{"compound": "hafnium zirconium niobium sulfide (Hf2Zr2NbS10)", "space_group": "P-3m1", "system": "V_Hf^0 center, 45-atom cell, chemical potentials of the pure elements", "method": "DFT (LDA)", "remark": "doubtful: it includes the strain energy of another functional's geometry", "ΔEf [eV]": 7.52}
{"compound": "wurtzite CdTe", "space_group": "P63mc", "system": "(10-10) surface, 15.8 Å film", "method": "DFT (r2SCAN)", "theoretical direct gap Eg,dir [eV]": 1.554, "measured": "CdTe (wurtzite, P63mc): band gap = 1.53 eV (nanostructure, micro-photoluminescence)"}
{"compound": "CsRbLi2Cd2Te4", "space_group": "C222", "method": "DFT (LDA)", "average volume per atom [Å^3/atom]": 30.4}
{"compound": "In2Ga3As3Sb2", "space_group": "Imm2", "method": "DFT (LDA)", "remark": "doubtful: it includes the strain energy of another functional's geometry", "enthalpy of formation [eV atom⁻¹]": -0.18}
{"compound": "InAl3P2As2", "space_group": "P3m1", "system": "Te_P center (next to 1 Al and 3 In), 1 out of 18", "method": "DFT (PBEsol)", "ΔE_sub [eV]": 1.30}
{"compound": "Pb5SnSSe5", "space_group": "P1", "system": "V_Se^0 center (site 2 of 5), 36-atom cell, chemical potentials of the pure elements", "method": "DFT (PBEsol)", "ΔEf [eV]": 2.24}
{"compound": "Ba2GeO2Te2", "space_group": "P21/m", "method": "DFT (LDA)", "remark": "doubtful: it includes the strain energy of another functional's geometry", "enthalpy of formation [eV atom⁻¹]": -1.90}
{"compound": "OsCl4", "space_group": "Cmmm", "method": "DFT (PBEsol)", "theoretical largest spacing between adjacent energy levels near the Fermi level [eV]": 0.388, "theoretical electronic gap between occupied and empty levels [eV]": 0.388}
{"compound": "VW2", "space_group": "I4/mmm", "system": "(001) surface, 18.5 Å film", "method": "DFT (LDA)", "surface formation energy [J/m²]": 4.88}
{"compound": "SnSi5C4Ge2", "space_group": "Pmm2", "system": "Ge_Sn^0 center, 48-atom cell, chemical potentials of the pure elements", "method": "DFT (PBEsol)", "ΔEf [eV]": -0.73}
{"compound": "Hf3Zr2C4N", "space_group": "R-3m", "system": "S substituting for N, 1 in 4", "method": "DFT (PBEsol)", "density of states within about 0.4 eV of the Fermi energy [states/eV per atom]": 0.203}
{"compound": "calcium hafnium nitride (CaHfN2)", "space_group": "R-3m", "system": "Mg_Ca center, 1 out of 16", "method": "DFT (LDA)", "remark": "doubtful: it includes the strain energy of another functional's geometry", "ΔE_sub [eV]": 1.13}
{"compound": "Ga3Al3PAs5", "space_group": "Pm", "system": "V_Al^0 center (site 3 of 3), 24-atom cell, chemical potentials of the pure elements", "method": "MACE-MPA-0 (machine-learned potential)", "ΔEf [eV]": 3.35}
{"compound": "MgTiIrRh", "space_group": "F-43m", "system": "neutral Ir vacancy, 32-atom cell, from the pure elements", "method": "hybrid DFT (HSE06)", "remark": "doubtful: it includes the strain energy of another functional's geometry", "ΔEf [eV]": 3.33}
{"compound": "palladium silver gallium fluoride (PdAg2GaF6)", "space_group": "P-1", "method": "r²SCAN+SOC", "density of states within about 0.2 eV of the Fermi energy [states/eV per atom]": 0.476}
{"compound": "titanium gallium aluminum germanide (Ti4Ga2AlGe5)", "space_group": "C2", "system": "Zr_Ti center (12-fold site), 1 out of 16", "method": "DFT (r2SCAN)", "ΔE_sub [eV]": -0.58}
{"compound": "magnesium aluminum oxide (MgAl2O4)", "space_group": "Cmcm", "system": "Pd_Al center, 1 out of 12", "method": "AM05", "net μ_spin per cell [μB]": 0.999, "maximum spin magnetic moment on a single atom [μB]": 0.559}
{"compound": "BiSb5Se2Te7", "space_group": "P3m1", "system": "P_Se center (3-fold site), 1 out of 6", "method": "rVV10", "remark": "doubtful", "ΔE_sub [eV]": 1.07}
{"compound": "lanthanum gold silicide (LaAuSi)", "space_group": "P63/mmc", "method": "HSE12s+SOC", "density of states within about 0.4 eV of the Fermi energy [states/eV per atom]": 0.424}
{"compound": "NiFe intermetallic", "system": "(110) thin film, ~10 Å slab cut parallel to {110} of the cubic parent structure, with Mn occupying the outermost Fe sites", "method": "vdW-DF-cx", "work function Φ [eV]": 3.70}
{"compound": "LaRh6Ge3As", "space_group": "P-6m2", "system": "Bi_Ge center, 1 out of 9", "method": "rVV10", "remark": "doubtful: it includes the strain energy of another functional's geometry", "ΔE_sub [eV]": 1.66}
{"compound": "cesium sodium vanadium oxide (Cs2NaVO4)", "space_group": "P21/m", "system": "(010) face, film 15.3 angstroms in thickness", "method": "DFT (PBEsol)", "VBM depth below vacuum [eV]": 5.26}
{"compound": "magnesium copper arsenide (MgCuAs)", "system": "(11-20) thin film, ca. 8 Å thick, in the ordered crystal's own setting", "method": "DFT (PBEsol)", "cell parameter a [Å]": 7.107, "unit-cell edge length b [Å]": 7.158, "average distance from each atom to its closest neighbor [Å]": 2.475, "height difference Δz between the highest and lowest atoms [Å]": 6.759}
{"compound": "Rh2Pd3 intermetallic", "system": "(0001) thin film, ~11 Å slab cut parallel to {111} of the cubic parent structure, with Ru occupying the outermost Rh sites", "method": "hybrid DFT (HSE06)", "density of states within about 0.2 eV of the Fermi energy [states/eV per atom]": 0.938}
{"compound": "indium gallium telluride (InGa2Te3)", "space_group": "Cm", "system": "2D slab, 2 layers thick", "method": "HSE06+D3(BJ)", "EA [eV]": 3.45}
{"compound": "ZrPtZn2 intermetallic", "space_group": "F-43m", "system": "(110) face, film 8.9 angstroms in thickness", "method": "SevenNet-l3i5 (machine-learned potential)", "surface formation energy [J/m²]": 0.71}
{"compound": "CdHg2STe2", "space_group": "Cm", "system": "Mg_Cd center, 1 out of 6", "method": "DFT (PBEsol)", "ΔE_sub [eV]": -1.18}
{"compound": "Ag3In intermetallic", "space_group": "Fmmm", "method": "DFT (r2SCAN)", "remark": "doubtful", "density of states within about 0.4 eV of the Fermi energy [states/eV per atom]": 0.316}
{"compound": "TaWCr2 intermetallic", "space_group": "Fm-3m", "system": "(110) face, film 6.4 angstroms in thickness", "method": "DFT (r2SCAN)", "work function Φ [eV]": 4.84}
{"compound": "calcium titanium fluoride (CaTiF6)", "system": "(001) thin film, approximately 8 Å thick, with Cl on the outermost F sites", "method": "hybrid DFT (HSE06)", "theoretical direct gap Eg,dir [eV]": 4.849}
{"compound": "Sc3Pd2NiSn3 intermetallic", "space_group": "P31m", "system": "Sb_Sn center, 1 out of 9", "method": "r²SCAN+SOC", "density of states within about 0.4 eV of the Fermi energy [states/eV per atom]": 0.369}
{"compound": "NaBaScSi2O7", "space_group": "P21/m", "method": "DFT (PBEsol)", "enthalpy of formation [eV atom⁻¹]": -3.02}